First-principles data

CrMo3FeCoB4 (Pm, #6) was studied in SevenNet-l3i5 (machine-learned potential), where its volume equals 10.1 Å³/atom. Within DFT (r2SCAN), NaLiSiH6 (F-43m, #216) is found to have a volume of 9.4 Å³/atom. Hg4TeSO8 (P2, #3) was studied in MACE-MPA-0+D3(BJ) (machine-learned potential), where its volume equals 18.8 Å³/atom. Within DFT (PBE), Ca3LaSn2 (P-3m1, #164) is found to have a volume of 31.2 Å³/atom. Within DFT (r2SCAN), TlAlSe2 (I4/mcm, #140) is found to have a volume of 26.6 Å³/atom. Ni3In2Bi2 (C2/m) was studied in PET-OMat-S (machine-learned potential), where its volume equals 20.0 Å³/atom. CdAl2Se4 (C2, #5) was studied in DFT (PBEsol), where its volume equals 25.3 Å³/atom. In experiments on CdAl2Se4 (I-4), the volume is 25.20 Å³/atom (diffraction). Within DFT (PBEsol), Si4Ge3C (P-43m, #215) is found to have a volume of 18.1 Å³/atom. Within PET-MAD-S 1.6 (machine-learned potential), InAlAsSb (R3m, #160) is found to have a volume of 28.9 Å³/atom. Sb3AsP4 (P1, #1) was studied in PBE+D3(BJ), where its volume equals 22.1 Å³/atom. A15 Nb3Ge was studied in DFT (PBE), where its volume equals 17.2 Å³/atom. In the lab, Nb3Ge (Pm-3n) shows a volume of 17.25 Å³/atom (diffraction). Na2CdPb (F-43m, #216) was studied in WC, where its volume equals 24.9 Å³/atom. In experiments on it, the volume is 25.22 Å³/atom (diffraction). HfZrC2 (R-3m, #166) was studied in DFT (PBEsol), where its volume equals 12.5 Å³/atom. Cs2InBiBr5Cl (I4mm, #107) was studied in PET-OMat-S (machine-learned potential), where its volume equals 42.3 Å³/atom. Within DFT (r2SCAN), TiNb2Al9 (C2/m, #12) is found to have a volume of 15.7 Å³/atom. Within rev-vdW-DF2, WZr2MoSe8 (Pmm2) is found to have a volume of 22.6 Å³/atom. Within GFN1-xTB (tight binding), Sn3SiGe2 (Imm2) is found to have a volume of 28.1 Å³/atom. Within DFT-LDA, TiSn3S4TeSe3 (R3m, #160) is found to have a volume of 24.0 Å³/atom. Within PET-MAD-S 1.6+D3(BJ) (machine-learned potential), 3R-WS2 (R3m, #160) is found to have a volume of 17.9 Å³/atom. As measured, it has a volume of 17.74 Å³/atom (diffraction). SrBiO2Cl (Cmcm, #63) was studied in SevenNet-l3i5 (machine-learned potential), where its volume equals 21.0 Å³/atom. Within GFN1-xTB (tight binding), SiGe5C2 (P-42m) is found to have a volume of 18.1 Å³/atom. Within SevenNet-l3i5+D3(BJ) (machine-learned potential), Si2SeS3 (C2, #5) is found to have a volume of 22.2 Å³/atom. Within EAM (force field), Au4Ag (Immm, #71) is found to have a volume of 16.9 Å³/atom. Within rev-vdW-DF2, PbFI (P4/nmm, #129) is found to have a volume of 26.5 Å³/atom. In experiments on it, the volume is 26.33 Å³/atom (293 K, diffraction).